Task: estimate the HSE06+D3 result for potassium metaborate (R$\bar{3}$c).
Answer: volume 13.8 A^3/atom
When KBO2 (R-3c) is measured, the volume is 14.37 Å³/atom (diffraction).

Task: estimate the r²SCAN+D3 result for cubic cesium tin trichloride (Pm$\bar{3}$m).
Answer: enthalpy of formation -1.69 eV atom⁻¹

Q: What does PBE+D3 give for Bi$_2$SrO$_6$ (P$\bar{3}$1m)?
A: The length of lattice vector a is 5.614 angstrom and the cell parameter along the c axis is 5.329 angstrom.
Experiment gives it a = 5.541, c = 5.34 Å (diffraction).

Q: What does r²SCAN+D3 give for γ′-trinickel aluminide (Pm$\bar{3}$m)?
A: The rigidity modulus μ of the isotropic aggregate is 107 GPa, the polycrystalline Young's modulus E is 274 GPa, the Poisson's ratio of a randomly oriented polycrystal is 0.284, the second-order elastic constant C$_{11}$ is 287 GPa, the second-order elastic constant C$_{12}$ is 173 GPa and the second-order elastic constant C$_{13}$ is 173 GPa.
When it is measured, the shear modulus is 77.3 GPa (L1_2), the Young's modulus is 203.1 GPa (polycrystal, 298 K), the Poisson's ratio is 0.305 (polycrystal, 298 K), the C11 is 230 GPa (L1_2, extrapolated to 0 K) and the C12 is 147.9 GPa (single crystal, 300 K).

Task: estimate the HSE06 result for Na2ZnGe2S6 (Cc).
Answer: computed min. direct gap 3.50 eV
Measurements on it find a band gap of 3.25 eV.

Q: What does GGA-PBE give for Ir$_2$Ce (Fd$\bar{3}$m)?
A: The enthalpy of formation is -0.77 eV atom⁻¹.

Task: estimate the GGA-PBEsol result for β-caesium sulfate.
Answer: volume 19.9 A^3/atom
In experiments on it, the volume is 20.00 Å³/atom (diffraction).

Q: What does B3LYP give for rutile MgF2 (P42/mnm) (remark: without LO-TO splitting)?
A: The highest phonon wavenumber at q = 0 (without LO–TO splitting) is 506 cm⁻¹.
In the lab, it shows a highest zone-centre phonon of 515 cm⁻¹ (polarized Raman scattering at room temperature).

Task: estimate the HSE06+D3 result for eta-Ni$_3$Ti.
Answer: volume 10.8 A^3/atom
Experiment gives Ni3Ti (P63/mmc) a volume of 11.67 Å³/atom (diffraction).

Q: What does vdW-DF-cx give for A-type praseodymium(III) oxide?
A: The volume is 15.6 A^3/atom.
When Pr2O3 (P321) is measured, the volume is 15.40 Å³/atom (diffraction).

Task: estimate the vdW-DF3-opt2 result for gray antimony (Sb).
Answer: second-order elastic constant C$_{33}$ 44.3 GPa, second-order elastic constant C$_{44}$ 35.3 GPa and second-order elastic constant C$_{66}$ 36.4 GPa
When it is measured, the C33 is 44.5 GPa (single crystal, ultrasonic pulse echo), the C44 is 39.6 GPa (trigonal, single crystal, 298 K) and the C66 is 34.2 GPa (single crystal, ultrasonic pulse echo).

Task: estimate the GGA-PBEsol result for In$_2$Na$_2$SiS$_6$ (Cc).
Answer: length of lattice vector a 11.921 angstrom, unit-cell edge length b 7.900 angstrom, cell parameter along the c axis 12.214 angstrom and β 108.27 degrees

Q: What does GGA-PBE give for CdNa$_2$Ge$_2$Se$_6$ (Cc)?
A: The enthalpy of formation is -0.61 eV atom⁻¹.

Q: What does evGW0 give for LBO (LiB3O5) (Pna21) (on the r2SCAN structure)?
A: The computed band gap is 10.36 eV.
Experimentally, it has an optical gap of 8.0 eV (single crystal, absorption edge at 155 nm).

Task: estimate the an optimally tuned hybrid with spin-orbit coupling result for Na3WO4Cl (P4/nmm) (on the r2SCAN structure).
Answer: computed min. direct gap 7.88 eV

Q: What does r²SCAN+rVV10 give for VPbO$_3$Cl (Pnma)?
A: The E$_{coh}$ is 5.12 eV atom⁻¹.

Task: estimate the an optimally tuned hybrid with spin-orbit coupling result for Ag5SbS4 (Cmc21) (on the r2SCAN structure).
Answer: computed min. direct gap 1.60 eV
In the lab, Ag5SbS4 (Cmc21) shows a band gap of 1.6 eV (stephanite).

Task: estimate the r²SCANh result for Ga$_4$Mn (Im$\bar{3}$m) (remark: in its own antiferromagnetic order).
Answer: net spin moment 0.00 Bohr magnetons per atom

Task: estimate the MS2 result for Cr$_5$B$_3$ (I4/mcm).
Answer: net spin moment 0.00 Bohr magnetons per atom

Task: estimate the B3LYP result for beta-lithium aluminide.
Answer: volume 16.1 A^3/atom

Q: What does SCAN give for CuDyGe (P6$_3$mc)?
A: The volume is 18.2 A^3/atom.

Task: estimate the PBE+D3 result for ZnEu$_2$BaO$_5$ (Pnma).
Answer: spin moment of europium 6.02 Bohr magnetons

Q: What does PBE+U give for MgCr2O4 (Cmcm)?
A: The K$_0$ is 177 GPa.
When it is measured, the bulk modulus is 185.4 GPa (with its pressure derivative fixed at 4, by x-ray diffraction under pressure).

Task: estimate the BEEF-vdW, with its ensemble's spread result for B2 nickel monoaluminide (Pm$\bar{3}$m).
Answer: enthalpy of formation -0.66 eV atom⁻¹
When it is measured, the formation enthalpy is -117 kJ/mol, or -0.606 eV/atom.